Calculated properties

Task: estimate the PBE0 result for Bi12TiO20 (I23).
Answer: bulk modulus 57 GPa

Task: estimate the LAK result for filled skutterudite PrFe4P12.
Answer: bulk modulus 141 GPa

Task: estimate the PBE0 result for rock salt europium telluride.
Answer: bulk modulus 35 GPa
As measured, EuTe (Fm-3m) has a bulk modulus of 40 GPa (high-pressure compression).

Task: estimate the r²SCAN result for B2 iron monoaluminide.
Answer: bulk modulus 110 GPa
When it is measured, the bulk modulus is 150 GPa (B2).

Q: What does GGA-PBEsol give for wurtzite-derived beryllium silicon nitride?
A: The bulk modulus is 228 GPa.

Task: estimate the LDA result for α-NiS (P63/mmc).
Answer: bulk modulus 175 GPa
Experimentally, NiS (P63/mmc) has a bulk modulus of 156 GPa (NiAs type, diamond-anvil powder XRD).

Q: What does BLYP give for hexagonal close-packed titanium?
A: The bulk modulus is 106 GPa.
As measured, Ti (P63/mmc) has a bulk modulus of 109.4 GPa (isothermal, piston-cylinder compression).

Q: What does r²SCAN, Reuss's bound at 300 K give for orthorhombic nickel monosilicide (Pnma)?
A: The bulk modulus is 171 GPa.
Experimentally, it has a bulk modulus of 165 GPa (powder, 300 K, synchrotron X-ray diffraction in a diamond anvil cell).

Q: What does PET-OMAD, Reuss's bound at 300 K, on a structure that the potential relaxed and DFT didn't give for θ-copper dialuminide?
A: The bulk modulus is 91 GPa.
In experiments on CuAl2 (I4/mcm), the bulk modulus is 117 GPa (powder, equation of state fit).

Task: estimate the optB86b-vdW, Reuss's bound, as under hydrostatic pressure result for thenardite-type cadmium orthosilicate.
Answer: bulk modulus 115 GPa
As measured, it has a bulk modulus of 119.2 GPa (single crystal, 298 K, single-crystal X-ray diffraction in a diamond-anvil cell to 9.51 GPa).

Q: What does HSE06+D3 give for huntite-type gadolinium iron borate?
A: The bulk modulus is 187 GPa.

Task: estimate the BEEF-vdW, under hydrostatic pressure result for berndtite (tin disulfide) (P-3m1).
Answer: bulk modulus 15 GPa
Experiment gives it a bulk modulus of 27.9 GPa.

Task: estimate the vdW-DF3-opt2 result for L12 NbRh3.
Answer: bulk modulus 269 GPa

Task: estimate the HSE result for calcite-type zinc carbonate.
Answer: bulk modulus 128 GPa
As measured, ZnCO3 (R-3c) has a bulk modulus of 124 GPa.

Task: estimate the BEEF-vdW result for rock salt strontium telluride.
Answer: bulk modulus 31 GPa
In the lab, it shows a bulk modulus of 40 GPa.

Task: estimate the PBE0 result for 1T-TiSe2 (P-3m1).
Answer: bulk modulus 18 GPa

Q: What does vdW-DF3-opt2 give for hcp Ru (P63/mmc)?
A: The bulk modulus is 331 GPa.
As measured, it has a bulk modulus of 327 GPa (hcp).

Task: estimate the RPA result for B3 beryllium telluride (at the r2SCAN geometry).
Answer: bulk modulus 61 GPa
As measured, it has a bulk modulus of 66.8 GPa.

Q: What does PBE0 give for CoBr2 (cobalt(II) bromide) (P-3m1)?
A: The bulk modulus is 10 GPa.
As measured, it has a bulk modulus of 24.9 GPa.

Task: estimate the LDA result for Na (sodium) (Im-3m).
Answer: bulk modulus 9 GPa
Measurements on it find a bulk modulus of 6.3 GPa (299 K, direct isothermal compression).

Q: What does optB86b-vdW give for PbFeO(BO3) (Pnma)?
A: The bulk modulus is 77 GPa.

Q: What does PBE+D3 give for EuIrGe3 (I4mm)?
A: The bulk modulus is 102 GPa.
Experiment gives it a bulk modulus of 100 GPa (powder, 295 K, synchrotron XRD to 38 GPa in neon).

Q: What does r²SCAN+D3 give for zinc blende cadmium telluride (F-43m)?
A: The bulk modulus is 42 GPa.
Measurements on it find a bulk modulus of 42.4 GPa.

Task: estimate the HSE06+D3 result for cubic zirconium nitride.
Answer: bulk modulus 294 GPa
Experiment gives it a bulk modulus of 249 GPa (cubic rocksalt).

Task: estimate the r²SCAN+D3, under hydrostatic pressure result for xenotime terbium phosphate.
Answer: bulk modulus 155 GPa

Task: estimate the SCAN result for rock salt sodium chloride.
Answer: bulk modulus 31 GPa
Measurements on NaCl (Fm-3m) find a bulk modulus of 24 GPa (300 K).

Q: What does MS2 give for γ-copper(I) iodide (F-43m)?
A: The bulk modulus is 44 GPa.
As measured, CuI (F-43m) has a bulk modulus of 36.6 GPa (powder, high-pressure neutron diffraction).

Q: What does LDA give for fluorite uranium dioxide?
A: The bulk modulus is 237 GPa.
Measurements on it find a bulk modulus of 207 GPa (uraninite, isothermal, static compression).

Q: What does rVV10 give for pyrite-type nickel disulfide?
A: The bulk modulus is 92 GPa.
As measured, it has a bulk modulus of 109 GPa (vaesite, isothermal, linear P-V fit to 4 GPa, static compression).

Q: What does MS2 give for SrIn2As2 (P63/mmc)?
A: The bulk modulus is 50 GPa.

Q: What does r²SCAN+rVV10 give for carobbiite (potassium fluoride)?
A: The bulk modulus is 38 GPa.
In experiments on it, the bulk modulus is 31.8 GPa.

Q: What does optB86b-vdW, Reuss's bound, as under hydrostatic pressure give for hexagonal gallium(II) sulfide?
A: The bulk modulus is 29 GPa.
Measurements on it find a bulk modulus of 37 GPa.